formula; space group; case; functional; remark; result; measured
orthorhombic perovskite barium metatitanate; -; gadolinium atom occupying a titanium lattice site, substituted fraction x = 1/8; DFT-r2SCAN; -; "theoretical maximum gap around the Fermi energy 2.981 eV; theoretical gap between the highest occupied and lowest unoccupied levels 0.000 eV"; BaTiO3 (perovskite): band gap 3.2 eV (approximate, undoped)
CsVI3; P63/mmc, hexagonal; neutral vanadium-site vacancy, periodic cell with 30 atoms; r²SCAN+D3(BJ); "not the ground state; doubtful"; theoretical maximum gap around the Fermi energy 1.291 eV; -
Mg3HfTi2N6; C2/m, monoclinic; carbon atom occupying a nitrogen lattice site (site 2 of 2), substituted fraction x = 1/18; DFT-PBEsol; -; "theoretical maximum gap around the Fermi energy 0.410 eV; theoretical gap between the highest occupied and lowest unoccupied levels 0.000 eV"; -
Pb3Sn2Se4Te; Cm, monoclinic; -; DFT-HSE06; doubtful: the cell's symmetry or starting geometry may have kept it from a lower structure; "theoretical maximum gap around the Fermi energy 0.437 eV; theoretical gap between the highest occupied and lowest unoccupied levels 0.437 eV"; -
CaSn2S5; Pmmn, orthorhombic; -; RS-DDH; -; "theoretical maximum gap around the Fermi energy 2.583 eV; theoretical gap between the highest occupied and lowest unoccupied levels 2.583 eV"; -
In3NP2; I-4m2, tetragonal; -; HISS; -; "theoretical maximum gap around the Fermi energy 0.754 eV; theoretical gap between the highest occupied and lowest unoccupied levels 0.754 eV"; -
InGa5P6; P2, monoclinic; neutral gallium-site vacancy (site 1 of 3), periodic cell with 24 atoms; SOGGA; -; "theoretical maximum gap around the Fermi energy 1.138 eV; theoretical gap between the highest occupied and lowest unoccupied levels 0.000 eV"; -
K2SrThSe4; P2/m, monoclinic; neutral oxygen interstitial defect, periodic cell with 32 atoms; M05-2X; -; "theoretical maximum gap around the Fermi energy 5.289 eV; theoretical gap between the highest occupied and lowest unoccupied levels 5.289 eV"; -
BaSi4O9; P-6c2, hexagonal; boron atom occupying a silicon lattice site (6-fold site), substituted fraction x = 1/8; LAK; -; "theoretical maximum gap around the Fermi energy 3.713 eV; theoretical gap between the highest occupied and lowest unoccupied levels 0.867 eV"; -
HfSn2S6; P-3m1, trigonal; arsenic atom occupying a sulfur lattice site (site 1 of 3), substituted fraction x = 1/24; HSE06+D3(BJ); -; "theoretical maximum gap around the Fermi energy 0.711 eV; theoretical gap between the highest occupied and lowest unoccupied levels 0.000 eV; total spin moment per cell 1 μ_B; max. atomic spin moment ms 0.293 μ_B"; -
RbLaTl2I6; R3, rhombohedral; -; rMS-RPBEl; -; "theoretical maximum gap around the Fermi energy 3.090 eV; theoretical gap between the highest occupied and lowest unoccupied levels 3.090 eV"; -
SrCuInS3; Cmcm, orthorhombic; tellurium atom occupying a sulfur lattice site (6-fold site), substituted fraction x = 1/18; DFT-HSE06; -; "theoretical maximum gap around the Fermi energy 1.345 eV; theoretical gap between the highest occupied and lowest unoccupied levels 1.345 eV"; -
thallium monobromide (TlBr); P63/mmc, hexagonal; zinc atom occupying a thallium lattice site, substituted fraction x = 1/18; TPSSh; -; "theoretical maximum gap around the Fermi energy 1.377 eV; theoretical gap between the highest occupied and lowest unoccupied levels 0.919 eV; total spin moment per cell 1 μ_B; max. atomic spin moment ms 0.193 μ_B"; undoped TlBr (Pm-3m): band gap 2.68 eV
KBrF4; I4/mcm; -; evGW0@r²SCAN; -; "theoretical maximum gap around the Fermi energy 8.293 eV; theoretical gap between the highest occupied and lowest unoccupied levels 8.293 eV"; -
RuAl2; I4/mmm; Cd substituting for Ru, 1 in 16; DFT-HSE06; -; "theoretical maximum gap around the Fermi energy 0.470 eV; theoretical gap between the highest occupied and lowest unoccupied levels 0.470 eV"; undoped RuAl2 (Fddd): band gap 0.3 eV (polycrystal, 95% dense, Arrhenius fit of resistivity above 500 K)
rhombohedral LaGaO3; R-3c; Er substituting for La, 1 in 6; DFT-HSE06; doubtful; theoretical maximum gap around the Fermi energy 5.364 eV; undoped LaGaO3 (orthorhombic perovskite, Pnma): band gap 4.4 eV
KLiCu2Br4; I222; -; DFT-r2SCAN; -; "theoretical maximum gap around the Fermi energy 2.314 eV; theoretical gap between the highest occupied and lowest unoccupied levels 2.314 eV"; -
SnB2TiO6; R-3, rhombohedral; vanadium atom occupying a titanium lattice site, substituted fraction x = 1/4; TM; doubtful; theoretical maximum gap around the Fermi energy 0.544 eV; -
MgZnS2; P3m1; -; DFT-PBEsol; -; "theoretical maximum gap around the Fermi energy 2.387 eV; theoretical gap between the highest occupied and lowest unoccupied levels 2.387 eV"; -
Na2NiO2; Cmc21, orthorhombic; cobalt atom occupying a nickel lattice site, substituted fraction x = 1/6; DFT-HSE06; doubtful: the run may have ended in a false, metastable or unconverged electronic or spin state; "theoretical maximum gap around the Fermi energy 3.468 eV; theoretical gap between the highest occupied and lowest unoccupied levels 3.468 eV; total spin moment per cell 1 μ_B; max. atomic spin moment ms 1.008 μ_B"; -
In3GaP2As2; R3m, rhombohedral; antimony atom occupying a phosphorus lattice site (site 1 of 4), substituted fraction x = 1/12; DFT-HSE06; -; "theoretical maximum gap around the Fermi energy 0.605 eV; theoretical gap between the highest occupied and lowest unoccupied levels 0.605 eV"; -
Al2O3; Pm; neutral O vacancy (site 3 of 9), 30-atom cell; DFT-HSE06; -; "theoretical maximum gap around the Fermi energy 4.050 eV; theoretical gap between the highest occupied and lowest unoccupied levels 4.050 eV"; undoped Al2O3 (phase not stated): band gap 8.8 eV (direct)
cubic boron monoarsenide; F-43m, cubic; manganese atom occupying a boron lattice site, substituted fraction x = 1/27; HSE12; -; "theoretical maximum gap around the Fermi energy 1.003 eV; theoretical gap between the highest occupied and lowest unoccupied levels 0.000 eV; total spin moment per cell 3.999 μ_B; max. atomic spin moment ms 3.988 μ_B"; undoped BAs (cubic, F-43m): band gap 1.81 eV
Sr3MoO6; R-3, rhombohedral; neutral strontium interstitial, periodic cell with 40 atoms; DFT-HSE06; -; "theoretical maximum gap around the Fermi energy 2.217 eV; theoretical gap between the highest occupied and lowest unoccupied levels 1.619 eV; total spin moment per cell 2 μ_B; max. atomic spin moment ms 0.562 μ_B"; -